First-principles data

[GLLB-SC] orthorhombic zinc gallium aluminum oxide ZnGaAlO4 (Imma, No. 74): conduction-band effective mass = 0.34 m_e
[optB88-vdW] fluorite-type platinum dialuminide (Fm-3m, No. 225): formation enthalpy = -0.96 eV/atom; vs experiment: formation enthalpy -252 kJ/mol, or -0.8706 eV/atom (quoted from the de Boer and Pretorius compilations)
[LDA (VWN)] trigonal WNbSe2Te2 (P3m1, No. 156): density of electronic states g(E) within roughly 0.2 eV on either side of the Fermi level = 0.592 states/eV per atom
[rev-vdW-DF2] tetragonal hafnium zirconium sulfide HfZr3S8 (I-42m, No. 121): hole effective mass (harmonic mean over directions) = 0.478 m_e
[MACE-MPA-0 (machine-learned potential)] tetragonal gallium aluminum phosphide GaAlP2 (P-4m2, No. 115), biaxial ε∥ = +0.5%, (001) plane: volume per atom = 20.9 Å³/atom
[GGA-PBE] tetragonal titanium tantalum oxide TiTa3O8 (P4/mmm, No. 123) (remark: doubtful): magnetic moment = 0.12 μ_B/atom
[Stillinger-Weber (force field)] tungsten telluride (WTe2), atomically thin sheet, in-plane εxx = εyy = -0.8%: strain-induced change in total energy = 1.548 meV atom⁻¹, mean in-plane stress (σxx + σyy)/2 (negative in compression) = -0.854 N/m
[PBE+D3(BJ)] monoclinic WMoS3Se (Cm, No. 8), biaxial ε∥ = +3%, (100) plane: unit-cell edge length a = 24.05 angstrom, unit-cell parameter b = 3.282 angstrom, unit cell dimension c = 5.685 angstrom, ρ = 6.754 g/cc, avg. NN distance rNN = 2.443 angstrom, shortest center-to-vertex distance in the W coordination polyhedron = 2.412 angstrom
[MACE-MPA-0 (machine-learned potential)] tetragonal barium mercury zinc oxide Ba2HgZnO4 (P4/mmm, No. 123), under biaxial strain of +2% in the (001) plane, other dimensions fixed (remark: without LO-TO splitting): highest optical phonon frequency at Γ = 597 cm^-1
[PET-OMat-S (machine-learned potential)] tetragonal ytterbium zirconium tungsten oxide YbZrWO6 (P4mm, No. 99): volume per atom = 14.2 Å³/atom
[SevenNet-l3i5 (machine-learned potential)] rhombohedral zinc germanium nitride (ZnGeN2) (R3m, No. 160) (remark: without LO-TO splitting): highest optical phonon frequency at Γ = 755 cm^-1; vs experiment: ZnGeN2 (Pna21): highest zone-centre phonon 785.9 cm⁻¹ (single crystal, polarized micro-Raman)
[revPBE] β-tin(II) sulfide: theoretical lowest direct band-gap energy E_dir = 0.675 eV; vs experiment: SnS (orthorhombic, Pnma): smallest direct gap 1.3 eV (approximate)
[GGA-PBE] monoclinic tantalum niobium nitride Ta4Nb2N3 (C2/m, No. 12): theoretical band gap = 0.00 eV
[PET-MAD-S 1.6 (machine-learned potential)] SnPbSSe, sheet, +0.75% biaxial strain in its plane: strain-induced change in total energy = 0.716 meV atom⁻¹, mean in-plane stress (σxx + σyy)/2 (negative in compression) = 0.321 N/m
[r²SCAN] cadmium tin oxide CdSn2O3, atomically thin sheet, at the lattice parameters of MgSn2O3: ionisation energy = 4.98 eV
[GGA-PBEsol] trigonal Ce2NAs (P3m1, No. 156), at the lattice parameters of Y2NAs: avg. NN distance rNN = 2.380 angstrom, mean first-shell distance ⟨R⟩ for the Ce site = 2.335 angstrom